First-principles data

| Compound | Symmetry | Functional | Result | measured |
|---|---|---|---|---|
| monoclinic Ga2O3 | - | PBEsol | mean linear thermal expansion at 300 K in the full quasi-harmonic approximation by PBEsol 5.6 10⁻⁶/K; share of the positive part of the expansion at 300 K that modes with a negative Grüneisen parameter cancel, by PBEsol 5 % | linear thermal expansion coefficient = 3.65 10⁻⁶/K (295 K, powder X-ray diffraction) |
| LiTb4Ga6Al6 | Im-3m, no. 229 | PBEsol | mean linear thermal expansion at 300 K in the full quasi-harmonic approximation by PBEsol 16.5 10⁻⁶/K; share of the positive part of the expansion at 300 K that modes with a negative Grüneisen parameter cancel, by PBEsol 0.00 % | - |
| calcite LuBO3 | - | PBEsol | mean linear thermal expansion at 300 K in the full quasi-harmonic approximation by PBEsol 3.6 10⁻⁶/K; share of the positive part of the expansion at 300 K that modes with a negative Grüneisen parameter cancel, by PBEsol 18 %; lowest thermal expansion in any direction at 300 K by PBEsol -1.0 10⁻⁶/K; highest thermal expansion in any direction at 300 K by PBEsol 12.6 10⁻⁶/K | linear thermal expansion coefficient = -0.33 10⁻⁶/K (in the basal plane, 293 K, high-temperature powder XRD) |
| Ag4Zn | I4/m, no. 87 | PBEsol | mean linear thermal expansion at 300 K in the full quasi-harmonic approximation by PBEsol 22.1 10⁻⁶/K; share of the positive part of the expansion at 300 K that modes with a negative Grüneisen parameter cancel, by PBEsol 0.00 % | - |